crystal; symmetry; case; method; result; experimental value
α-MnMoO4; -; -; r2SCAN; magnetization M 0.00 Bohr magnetons per atom; -
Sc4C2S; No. 166; -; r2SCAN; "mass density 3.40 g/cc; decomposition energy (negative if stable) 9 meV atom⁻¹; cohesive energy E_c 6.03 eV per atom; N(E_F) 0.23 per eV per atom"; -
Gd2TiO5; Pnma; -; r2SCAN+U; "mean free path at which the normalized cumulative κ_ph reaches 0.5 at 300 K in r²SCAN+U BTE calculations 74.2 nm; Γ_4ph/Γ_total of heat-carrying phonons at 300 K (r2SCAN+U, BTE) 3.3 %; r2SCAN+U isotope effect P = κ_pure/κ_nat − 1 on the lattice thermal conductivity at 300 K 0.69 %"; -
intermetallic V4AlSn; No. 156; -; r2SCAN; "mass density 6.20 g/cc; decomposition energy (negative if stable) 92 meV atom⁻¹; cohesive energy E_c 4.39 eV per atom; N(E_F) 0.65 per eV per atom"; -
barium sulfide (Ba2S3); No. 109; -; r2SCAN+rVV10; "mass density 4.33 g/cc; decomposition energy (negative if stable) 40 meV atom⁻¹; cohesive energy E_c 4.68 eV per atom"; density = 4.13 g/cm³ (single crystal, X-ray density, X-ray diffraction)
SrLa3Te4; R-3m; -; r2SCAN+rVV10; "plasma frequency anisotropy ω_p,mid/ω_p,max along the principal axes 1; flat-surface absorptance averaged over the solar spectrum 59 %; visible light transmittance of a film 10 nm thick 76 %; LSPR quality factor −ε′/ε″ (λ = 633 nm) 0.00; 633 nm reflectivity 21 %; reflectance difference between polarizations at 633 nm 3 points"; -
PbCr2SeO8; No. 65; -; Boltzmann equation in r2SCAN+U; "coherence fraction κ_C/κ_L at 300 K (r2SCAN+U, BTE) 2.00 %; average phonon linewidth-to-frequency ratio at 300 K from the Boltzmann transport equation with r2SCAN+U 1.20 %"; -
AgZnGaS3; Cm; temperature: 300, grain: 20, mass of: S, mass: 127.6; Boltzmann equation in the hybrid HSE06, with S's mass set to 127.6; orientationally averaged lattice thermal conductivity κ_lat with boundary scattering in 20 nm grains and a modified mass for one element (HSE06-BTE, T = 300 K) 1.07 W/mK; -
vanadium oxide (V2O3); No. 73; -; Meep, on r2SCAN+U with the gap of HSE06; "extinction ratio of the wire-grid polariser at a wavelength of 365 nm 3.8 dB; optical transmission through the wire-grid polarizer (WGP) at 365 nm 86 %"; -
bcc V; -; -; phonons alone in r2SCAN, at 300 K; "conduction-electron mean free path at 300 K calculated with r2SCAN plus any correction for spin-orbit interaction 1.5 nm; phonon-limited electrical resistivity at 300 K (r2SCAN, including any spin-orbit correction) 27.69 uOhm cm"; -
NpCo2Ge2; I4/mmm; -; r2SCAN; "highest magnetic moment on any atom 3.63 μB; saturation magnetic polarisation J_s 0.00 T; magnitude of the spin polarisation of the Fermi-level density of states 0.00 %; ferromagnetic stabilization energy relative to the lowest competing magnetic order -87 meV per magnetic atom"; -
Sc5SbSe5; No. 8; spin-orbit: if heavy; the Boltzmann equation for a metal (on r2SCAN's electron-phonon coupling, with PBEsol's spin-orbit correction); "intrinsic (phonon-limited) resistivity ρ at 300 K 33.74 uOhm cm; phonon-limited resistivity at 300 K along the most conductive direction (r2SCAN, with any spin-orbit correction) 31.26 uOhm cm; ratio of worst-direction to best-direction resistivity in r2SCAN, after any SOC correction 1.14; conduction-electron mean free path at 300 K calculated with r2SCAN plus any correction for spin-orbit interaction 6.4 nm; r2SCAN Drude scattering time τ of electrons at 300 K, including any SOC correction 11.9 fs; line resistivity at 8 nm linewidth and 300 K (square cross-section, r2SCAN with any spin-orbit coupling correction) 59.3 uOhm cm"; -
ordered Mg0.25Zn0.75S; No. 121; -; HSE06; calculated min. direct gap 3.67 eV; Mg0.25Zn0.75S (alloy, P63mc): band gap = 3.95 eV (film, 300 K, optical transmission)
NaSn3SbTe5; No. 160; -; HSE06; cell volume per atom 32.3 Å³/atom; -
AgMg2AlSe4; I-42m; -; r2SCAN; magnetization M 0.00 Bohr magnetons per atom; -
lithium zinc gallium sulfide (LiZn2GaS4); No. 121; -; r2SCAN's bands fitted to HSE06's (with spin-orbit coupling); energy gap E_g of the band structure used, at the HSE06+SOC level 3.73 eV; -